Computed values

DFT-PBEsol run on Ga3AlP2As2 [R3m], +2% biaxial strain in the (11-20) plane finished: strain energy E_s = 8.636 meV/atom, mean biaxial stress (tension positive) = 3.157 GPa
DFT (LDA) run on Al3NAs2 [I-4m2], +4.5% biaxial strain in the (001) plane finished: theoretical E_g^dir = 0.953 eV
DFT-r2SCAN run on chalcopyrite AgInSe2 [I-42d] finished: mean atomic volume = 28.1 A^3/atom; vs lab value: volume 27.27 Å³/atom (diffraction)
DFT-PBEsol run on Rb5Li3O4 [P-43m] finished: mean atomic volume = 20.2 A^3/atom
MS-PBEl run on SnHf2SiO8 [C2/m, No. 12] finished: effective mass of electrons = 0.40 m0
PET-OMAD-S+D3(BJ) (machine-learned potential) run on MgSnSSe [C2/m, No. 12] finished: mean atomic volume = 21.2 A^3/atom
DFT-r2SCAN run on chalcopyrite lithium indium telluride [I-42d, No. 122], (110)-plane biaxial strain: +2.4%, cell clamped out of plane finished: nearest-neighbor distance averaged over all atoms = 2.824 angstrom, shortest In–neighbor distance in the first coordination shell = 2.829 angstrom, longest center-to-vertex distance in the In coordination polyhedron = 2.836 angstrom
MACE-MPA-0 (machine-learned potential) run on Fe9SnSi2 [Immm, No. 71] finished: polycrystalline shear modulus in the Voigt-Reuss-Hill approximation = 71.43 GPa, VRH Young's modulus = 190.1 GPa, ω_max(Γ) of the simulation cell = 316.8 1/cm, alloy formation enthalpy from the Fm-3m parent compounds Fe3Sn and Fe3Si = 12.56 meV/atom, ν (Hill average) = 0.331, longitudinal acoustic velocity (polycrystalline average) = 6.021 km/s
DFT (LDA) run on KVCl6 [F-43m, No. 216] finished: formation energy per atom = -1.49 eV per atom
DFT-r2SCAN run on CdPbC4N4S4 [C2] (remark: doubtful: it relaxed to a cell whose proportions differ from the given one's by over 8%) finished: effective mass of electrons = 1.25 m0
DFT-r2SCAN run on NiPd2Sn [P4/mmm, No. 123] finished: mass density = 10.80 g cm⁻³, nearest-neighbor distance averaged over all atoms = 2.767 angstrom, mean bond length at the Pd site for 12-fold coordination = 2.769 angstrom, mean bond length at the Ni site for 12-fold coordination = 2.769 angstrom
DFT-r2SCAN run on AgAuSn [F-43m] finished: theoretical VBM–CBM gap = 0.00 eV
MACE-MPA-0 (machine-learned potential) run on Ta2GaC MAX phase [P63/mmc, No. 194], under uniaxial strain of +1.2% in the [1-100] direction finished: mean atomic volume = 14.5 A^3/atom
r²SCAN+D3(BJ) run on NaBeSb [P4/nmm] finished: theoretical VBM–CBM gap = 0.69 eV
DFT-r2SCAN run on CaAuF5 [P-1, No. 2] finished: unit-cell edge length a = 4.290 angstrom, unit cell dimension c = 5.957 angstrom, mass density = 4.643 g cm⁻³, nearest-neighbor distance averaged over all atoms = 1.990 angstrom, shortest F–neighbor distance in the first coordination shell = 1.925 angstrom, longest center-to-vertex distance in the F coordination polyhedron = 2.145 angstrom
PBEsol+SOC run on CsAcF4 [P4/mmm], +3% uniaxial strain along [001], other dimensions held finished: strain energy E_s = 4.288 meV/atom, uniaxial normal stress (compression negative) = 2.168 GPa